DFT results

Calculations on a Mg substitutional on Sc (Mg_Sc) (site 3 of 3) in Sc5AlN6 (#10) (20% Mg) with DFT (LDA) yield a calculated largest energy gap near the Fermi level of 0.452 eV and a calculated energy separation between the highest filled and lowest empty states of 0.000 eV. Calculations on a Sn substitutional on Bi (Sn_Bi) in a sheet of BiSbS3 (1 in 4) with HSEsol yield a calculated largest energy gap near the Fermi level of 0.396 eV and a calculated energy separation between the highest filled and lowest empty states of 0.000 eV. Calculations on a neutral native Na interstitial (Na_i) in Na2PdC2 (#164) (30-atom cell) with DFT-PBEsol yield a calculated largest energy gap near the Fermi level of 0.647 eV and a calculated energy separation between the highest filled and lowest empty states of 0.000 eV. Measurements on undoped Na2PdC2 (P-3m1) find a smallest direct gap of 2.09 eV (powder, diffuse reflectance). With r²SCANh, we obtain for the neutral N vacancy (V_N) in ScInN2 (#166) (28-atom cell) a calculated largest energy gap near the Fermi level of 2.054 eV and a calculated energy separation between the highest filled and lowest empty states of 0.000 eV. Calculations on the neutral Pt vacancy (V_Pt) in CdPtF6 (#148) (32-atom cell) with DFT (LDA) yield a calculated largest energy gap near the Fermi level of 1.599 eV and a calculated energy separation between the highest filled and lowest empty states of 0.000 eV. With RPBE, we obtain for the neutral Zn vacancy (V_Zn) (site 3 of 5) in MgZn5O6 (#156) (36-atom cell) (remark: doubtful: the moment doesn't fit the electron count, so bands are partly filled on this k-mesh) a calculated largest energy gap near the Fermi level of 1.337 eV and a calculated energy separation between the highest filled and lowest empty states of 0.000 eV. Calculations on Ge substituting for Al (site 2 of 2) in LaAlO3 (Cmcm) (1 in 6) with HSE06@PBE yield a calculated largest energy gap near the Fermi level of 2.814 eV, a calculated energy separation between the highest filled and lowest empty states of 1.668 eV, a cell spin magnetic moment of 1 Bohr magnetons and a largest local magnetic moment (spin contribution) of 0.176 Bohr magnetons. When undoped LaAlO3 (amorphous) is measured, the band gap is 5.6 eV. Calculations on the neutral Ge vacancy (V_Ge) in GeSb2Te4 (#160) (28-atom cell) with DFT (LDA) yield a calculated largest energy gap near the Fermi level of 0.264 eV and a calculated energy separation between the highest filled and lowest empty states of 0.000 eV. With RPBE, we obtain for the neutral Ga vacancy (V_Ga) (6-fold site) in GaAlO3 (#8) (30-atom cell) a calculated largest energy gap near the Fermi level of 3.364 eV and a calculated energy separation between the highest filled and lowest empty states of 0.027 eV. In the lab, GaAlO3 (alloy, R-3c) shows a band gap of 6.45 eV (film, XPS energy-loss onset). Calculations on layered hexagonal AlN (#194) with PBEsol+D3(BJ) yield a calculated largest energy gap near the Fermi level of 3.697 eV and a calculated energy separation between the highest filled and lowest empty states of 3.697 eV. Experimentally, AlN (wurtzite, P63mc) has a band gap of 6.2 eV (300 K, direct). Calculations on a Se substitutional on S (Se_S) (site 2 of 5) in a sheet of Hf2Zr3S10 (1 in 20) with PBE0 yield a calculated largest energy gap near the Fermi level of 2.692 eV and a calculated energy separation between the highest filled and lowest empty states of 2.692 eV. Calculations on Sb substituting for Zr (site 1 of 4) in ZrSiC2 (R3m) (25% Sb) with DFT-PBEsol yield a calculated largest energy gap near the Fermi level of 0.328 eV and a calculated energy separation between the highest filled and lowest empty states of 0.000 eV. With DFT-PBE, we obtain for zinc blende GeC (#216) a calculated largest energy gap near the Fermi level of 1.644 eV and a calculated energy separation between the highest filled and lowest empty states of 1.644 eV. With revPBE, we obtain for a Sb substitutional on Ge (Sb_Ge) in zinc blende SiGe (1 in 16) a calculated largest energy gap near the Fermi level of 0.555 eV and a calculated energy separation between the highest filled and lowest empty states of 0.000 eV. Experimentally, Si0.5Ge0.5 (alloy, amorphous) has an optical gap of 1.43 eV (film, hydrogenated a-Si,Ge:H, about 50 at.% Ge, magnetron sputtered, Tauc plot). Calculations on the neutral O vacancy (V_O) (next to 4 Li and 1 Ti) in Li8TiO6 (#185) (30-atom cell) with DFT-PBE yield a calculated largest energy gap near the Fermi level of 1.929 eV and a calculated energy separation between the highest filled and lowest empty states of 1.433 eV. With r²SCAN+D3(BJ), we obtain for a neutral Sc-on-Y antisite (7-fold site) in Sc4Y2O9 (R3) (60-atom cell) a calculated largest energy gap near the Fermi level of 4.116 eV and a calculated energy separation between the highest filled and lowest empty states of 4.116 eV. Calculations on GeSi11 (#8) with GFN1-xTB (tight binding) yield a calculated largest energy gap near the Fermi level of 0.409 eV and a calculated energy separation between the highest filled and lowest empty states of 0.409 eV. With HSE06@PBE, we obtain for the neutral O vacancy (V_O) (site 3 of 3) in MgZn2O3 (#4) (24-atom cell) a calculated largest energy gap near the Fermi level of 2.825 eV and a calculated energy separation between the highest filled and lowest empty states of 2.825 eV. Experimentally, MgZn2O3 (alloy, P63mc) has a band gap of 3.99 eV (film, optical transmission). With AM05, we obtain for a N substitutional on S (N_S) in zinc blende CdS (#216) (1 in 16) a calculated largest energy gap near the Fermi level of 1.122 eV and a calculated energy separation between the highest filled and lowest empty states of 0.000 eV. Experiment gives undoped CdS (sphalerite, F-43m) a band gap of 2.4 eV. With DFT (LDA), we obtain for GeSi2 (#8) a calculated largest energy gap near the Fermi level of 0.305 eV and a calculated energy separation between the highest filled and lowest empty states of 0.305 eV. With DFT (LDA), we obtain for a Bi substitutional on Te (Bi_Te) in a sheet of MoSTe (1 in 12) a calculated largest energy gap near the Fermi level of 0.944 eV and a calculated energy separation between the highest filled and lowest empty states of 0.000 eV. Calculations on a neutral Zn antisite on the Mg site (Zn_Mg) in Mg2ZnO3 (#12) (under -1% of biaxial strain in the (11-20) plane ({110} on the underlying cubic axes), 24-atom cell) with PBE0@PBE yield a calculated largest energy gap near the Fermi level of 5.406 eV and a calculated energy separation between the highest filled and lowest empty states of 5.406 eV. With PBEsol+D3(BJ), we obtain for cuprite (Cu2O) a calculated largest energy gap near the Fermi level of 0.581 eV and a calculated energy separation between the highest filled and lowest empty states of 0.581 eV. As measured, Cu2O (Pn-3m) has a band gap of 2.1 eV (cuprite). Calculations on the neutral Al vacancy (V_Al) (site 2 of 2) in GaAl2N3 (#156) (24-atom cell) with rSCAN yield a calculated largest energy gap near the Fermi level of 1.437 eV and a calculated energy separation between the highest filled and lowest empty states of 0.372 eV. When GaAl2N3 (alloy, P63mc) is measured, the band gap is 4.87 eV (film, optical transmittance and reflectance). Calculations on a neutral native N interstitial (N_i) in AlBN2 (#6) (32-atom cell) with HSE06@PBE yield a calculated largest energy gap near the Fermi level of 1.589 eV, a calculated energy separation between the highest filled and lowest empty states of 1.406 eV, a cell spin magnetic moment of 1 Bohr magnetons and a largest local magnetic moment (spin contribution) of 0.183 Bohr magnetons. Calculations on the neutral Si vacancy (V_Si) in TiSiO4 (#216) (24-atom cell) with DFT (LDA) yield a calculated largest energy gap near the Fermi level of 3.595 eV and a calculated energy separation between the highest filled and lowest empty states of 0.000 eV. Calculations on SiGe3O8 (#5) with HSE03 yield a calculated largest energy gap near the Fermi level of 5.427 eV and a calculated energy separation between the highest filled and lowest empty states of 5.427 eV. Calculations on the neutral O vacancy (V_O) (site 2 of 3) in θ-Al2O3 (#12) (30-atom cell) with PBE0@PBE yield a calculated largest energy gap near the Fermi level of 5.346 eV and a calculated energy separation between the highest filled and lowest empty states of 5.346 eV. In experiments on undoped Al2O3 (θ, C2/m), the band gap is 7.4 eV. Calculations on monoclinic HfO2 (P21/c) with AM05 yield a calculated largest energy gap near the Fermi level of 3.998 eV and a calculated energy separation between the highest filled and lowest empty states of 3.998 eV. Experimentally, it has a band gap of 5.8 eV (monoclinic). Calculations on SnGe4SiN8 (#6) with PBEsol+D3 yield a calculated largest energy gap near the Fermi level of 1.922 eV and a calculated energy separation between the highest filled and lowest empty states of 1.922 eV. Calculations on Cd3SeTe2 (P3m1) with HSE06@PBE yield a calculated largest energy gap near the Fermi level of 1.024 eV and a calculated energy separation between the highest filled and lowest empty states of 1.024 eV. Calculations on WSeTe (#6) with DFT-HSE06 yield a calculated largest energy gap near the Fermi level of 1.234 eV and a calculated energy separation between the highest filled and lowest empty states of 1.234 eV.